Calculated properties

When NaBaFe2O6 in P4/mmm, no. 123 (compare: mixture) is calculated with PBE, the volume in PBE is 11.41 Å³ per atom, the formation energy in PBE is -1.521 eV per atom and the largest moment on an atom in PBE is 2.53 μB. We ran PBE on Ca3Cu2O4Br2 in I4/mmm, no. 139 and found that its density is 4.02 g/cm³, its energy above competing phases is -1 meV/atom, its cohesive energy is 4.41 eV/atom and its states at Fermi level is 0.14 per eV per atom. When Li2Fe3OsO8 in Cc, no. 9 is calculated with r2SCAN+U, the density is 5.70 g/cm³ and the energy above competing phases is 54 meV/atom. We ran r2SCAN+rVV10 on vanadium(II) chloride in Fd-3m, no. 227 and found that its volume is 21.1 Å³ per atom. When MgNi5O6 in C2/m, no. 12 is calculated with r2SCAN+U (remark: the magnetic order is undecided), the magnetic moment is 0.17 μB per atom. When YTh2Mg3 in P-3m1, no. 164 is calculated with r2SCAN, the magnetic moment is 0.00 μB per atom. We ran r2SCAN on Na2Ir3PdB4 in C2 and found that its density is 8.95 g/cm³, its energy above competing phases is -15 meV/atom, its cohesive energy is 5.61 eV/atom and its states at Fermi level is 0.18 per eV per atom. When Zr3Ru4Si4 in Immm, no. 71 is calculated with PBE, the density is 7.53 g/cm³, the energy above competing phases is 64 meV/atom, the cohesive energy is 6.62 eV/atom and the states at Fermi level is 0.54 per eV per atom. We ran PBEsol on Sr3Pt17Au5 in C2/m, no. 12 and found that its density is 16.62 g/cm³ and its states at Fermi level is 0.78 per eV per atom. When PbCd2Se4 in P-3m1, no. 164 is calculated with r2SCAN, the magnetic moment is 0.00 μB per atom. We ran r2SCAN on Ti2Cd in I4/mmm, no. 139 and found that its density is 6.34 g/cm³, its cohesive energy is 3.56 eV/atom and its states at Fermi level is 0.56 per eV per atom. When NaSrAgC4 in R3m, no. 160 is calculated with HSE06 with spin-orbit coupling, the calculated band gap is 3.86 eV. When NaYVO4 in P-421m, no. 113 is calculated with r2SCAN+U, the density is 4.45 g/cm³ and the energy above competing phases is 24 meV/atom. In experiments on MnO2 (rutile, P42/mnm), the ordered moment is 2.34 μB (for Mn, neutron scattering). We ran r2SCAN+U on R-manganese dioxide and found that its largest atomic moment is 2.59 μB, its magnetisation is 0.00 T and its lead of parallel spins over the best other order is -25.4 meV per magnetic atom. When NaScSbBr7 in P-1, no. 2 is calculated with r2SCAN+rVV10, the magnetic moment is 0.00 μB per atom. We ran r2SCAN on CrSeCl in I41md, no. 109 and found that its density is 4.21 g/cm³ and its cohesive energy is 3.59 eV/atom. Experiment gives Tm2O3 (Ia-3) a density of 8.9 g/cm³. When A-type thulium oxide is calculated with r2SCAN, the density is 10.05 g/cm³ and the energy above competing phases is 68 meV/atom. When Be3P2 (cubic, Ia-3) is measured, the density is 2.24 g/cm³ (298 K). We ran r2SCAN+rVV10 on beryllium phosphide in P42/nmc, no. 137 and found that its density is 2.25 g/cm³ and its cohesive energy is 4.08 eV/atom. When Na3AgTe2 in R-3c is calculated with r2SCAN, the magnetic moment is 0.00 μB per atom. We ran r2SCAN+D3 on RbZr3I4Br2 in P-1, no. 2 and found that its density is 5.12 g/cm³ and its energy above competing phases is 45 meV/atom. We ran r2SCAN+rVV10 on AcTh2PS4 in I4/mcm, no. 140 and found that its volume is 24.1 Å³ per atom. We ran PBE on magnesium tungstate in P63mc, no. 186 and found that its magnetic moment is 0.00 μB per atom. We ran r2SCAN on ThTi2N4 in Pbcm, no. 57 and found that its magnetic moment is 0.00 μB per atom. When the (10-13) surface of ScBeB in P63/mmc is calculated with r2SCAN, the surface energy is 2.09 J/m².